Calculated properties

Within DFT-PBE, cristobalite-type boron arsenate is found to have a calculated bandgap of 4.73 eV.

Within DFT (LDA), L12 Pd₃Ti is found to have a near-Fermi-level density of states (DOS, window half-width ≈ 0.2 eV) of 0.542 states/eV per atom and an avg. Fermi velocity vF of 2.147 10⁵ m/s.

Within DFT-PBEsol, WTaC [R3m] is found to have a ΔHf of -0.29 eV/atom.

Within PET-OMAD-S (machine-learned potential), wurtzite gallium nitride [P6₃mc, no. 186] (-1% uniaxial deformation along [0001]) is found to have a strain energy of 1.173 meV per atom and a uniaxial stress σ (positive in tension) of -3.357 GPa.

Within DFT-PBEsol, fcc Ca [Fm-3m] (at 6 GPa) (remark: doubtful: the average over energy may be far from the value at the Fermi level itself, and can even change the other way) is found to have a near-Fermi-level density of states (DOS, window half-width ≈ 0.2 eV) of 0.922 states/eV per atom.

Within DFT (LDA), hexagonal Cu₂La [P6/mmm, no. 191] (+0.8% uniaxial deformation along [0001]) is found to have a near-Fermi-level density of states (DOS, window half-width ≈ 0.2 eV) of 0.587 states/eV per atom, an avg. Fermi velocity vF of 5.592 10⁵ m/s, a strain energy of 0.270 meV per atom and a uniaxial stress σ (positive in tension) of 0.443 GPa.

trigonal AlBPSb [P3m1, no. 156] (uniaxial [0001] strain of +2.4%, laterally clamped) was studied in DFT-PBEsol, where its mean nearest-neighbor separation equals 2.170 Å, its minimum distance from B to its nearest neighbors equals 2.009 Å and its distance from boron to the furthest atom in its first coordination sphere equals 2.009 Å.

Within PET-MAD-S 1.6 (machine-learned potential), Ca2SO [P4/mmm] (remark: doubtful: the cell and its end members may not have kept one structure) is found to have an enthalpy of mixing ΔH_mix from the Fm-3m end members CaO and CaS of 288.3 meV per atom.

hexagonal molybdenum phosphide was studied in DFT (LDA), where its near-Fermi-level density of states (DOS, window half-width ≈ 0.2 eV) equals 0.385 states/eV per atom, its avg. Fermi velocity vF equals 6.282 10⁵ m/s, its direction-averaged Drude plasma frequency equals 5.553 eV, its in-plane Drude plasma frequency equals 5.257 eV, its free-carrier plasma energy in the c direction equals 6.101 eV and its direction-averaged ρλ equals 11.03 10⁻¹⁶ Ω m².

MgO [Fm-3m] (-1.5% biaxial strain in the (001) plane) was studied in PBEsol on HSE06 bands+SOC, where its electron mobility averaged over all directions at 300 K equals 288.9 cm²/(V s), its electron mobility (strain-plane average, 300 K) equals 291.1 cm²/(V s) and its μn (300 K, normal to strain plane) equals 284.4 cm²/(V s). In the lab, unstrained MgO (rocksalt, Fm-3m) shows an electron mobility of 10 cm²/(V s) (300 K, Hall mobility).

trigonal ZnHgBeTe₃ [P3m1, no. 156] was studied in DFT (LDA), where its directional harmonic mean hole mass ⟨1/mh*⟩⁻¹ equals 0.134 m_e.

Within DFT (LDA), tetragonal NiZr₂ [I4/mcm, no. 140] (+2.4% uniaxial deformation along [100]) is found to have a near-Fermi-level density of states (DOS, window half-width ≈ 0.2 eV) of 0.985 states/eV per atom, a strain energy of 2.627 meV per atom and a uniaxial stress σ (positive in tension) of 2.036 GPa.

Within PET-OMat-S (machine-learned potential), PtCuAl3 [P3m1] is found to have an elastic modulus C44 of 58.23 GPa, a ν (Hill average) of 0.277, a longitudinal acoustic velocity (polycrystalline average) of 5.385 km/s, a transverse wave speed cT in a polycrystalline solid of 2.991 km/s and a ΘD (elastic) of 395.8 K.

BeZnS2 [P3m1] (+1% uniaxial strain along [0001]) was studied in DFT (LDA), where its directional harmonic mean hole mass ⟨1/mh*⟩⁻¹ equals 0.528 m_e, its strain energy equals 0.862 meV per atom and its uniaxial stress σ (positive in tension) equals 1.815 GPa.

rhombohedral TaZrGe₂ [R-3m, no. 166] was studied in DFT-PBEsol, where its lattice parameter a equals 3.747 Å, its c-axis length equals 18.35 Å, its D_calc equals 9.320 g/cc and its mean nearest-neighbor separation equals 2.629 Å.

Within EAM (force field), cubic Ag₃Fe [Pm-3m, no. 221] (remark: not the ground state) is found to have an atomic volume of 16.0 Å³ per atom.

rhombohedral GaInN₂ [R3m, no. 160] (+3.6% uniaxial deformation along [0001]) was studied in DFT-PBEsol, where its ⟨ε⊥⟩ equals -0.778 %.

Within DFT-r2SCAN, antifluorite Rb2S [Fm-3m] (remark: doubtful) is found to have a directional harmonic mean hole mass ⟨1/mh*⟩⁻¹ of 2.825 m_e.

Within DFT-PBEsol, AlB2-type niobium diboride [P6/mmm, no. 191] is found to have a near-Fermi-level density of states (DOS, window half-width ≈ 0.2 eV) of 0.334 states/eV per atom, an avg. Fermi velocity vF of 8.278 10⁵ m/s, a G_VRH of 223.3 GPa, a VRH Young's modulus of 537.8 GPa, an elastic modulus C11 of 626.2 GPa and an elastic modulus C12 of 121.7 GPa. Measurements on it find a Young's modulus of 539 GPa (powder).

rhombohedral HgBeS₂ [R3m, no. 160] (+1.2% uniaxial deformation along [0001]) was studied in DFT-PBEsol, where its longitudinal acoustic velocity (polycrystalline average) equals 4.287 km/s, its transverse wave speed cT in a polycrystalline solid equals 2.246 km/s and its ΘD (elastic) equals 279.0 K.

B11 AgZr (pressurized to 6 GPa) was studied in DFT-r2SCAN, where its near-Fermi-level density of states (DOS, window half-width ≈ 0.2 eV) equals 0.515 states/eV per atom, its avg. Fermi velocity vF equals 5.297 10⁵ m/s, its direction-averaged Drude plasma frequency equals 4.693 eV, its in-plane Drude plasma frequency equals 4.837 eV, its free-carrier plasma energy in the c direction equals 4.390 eV and its direction-averaged ρλ equals 12.81 10⁻¹⁶ Ω m².

Within DFT-PBEsol, rhombohedral TiZrN₂ [R-3m, no. 166] is found to have a ΘD (elastic) of 766.5 K.

rhombohedral CaGeN₂ [R-3m, no. 166] was studied in DFT-PBEsol, where its static relative permittivity equals 9.7.

Within DFT-r2SCAN, AlB2-type vanadium diboride [P6/mmm, no. 191] is found to have a near-Fermi-level density of states (DOS, window half-width ≈ 0.2 eV) of 0.380 states/eV per atom, an avg. Fermi velocity vF of 5.106 10⁵ m/s, a direction-averaged Drude plasma frequency of 6.118 eV, an in-plane Drude plasma frequency of 5.779 eV, a free-carrier plasma energy in the c direction of 6.746 eV and a direction-averaged ρλ of 7.309 10⁻¹⁶ Ω m².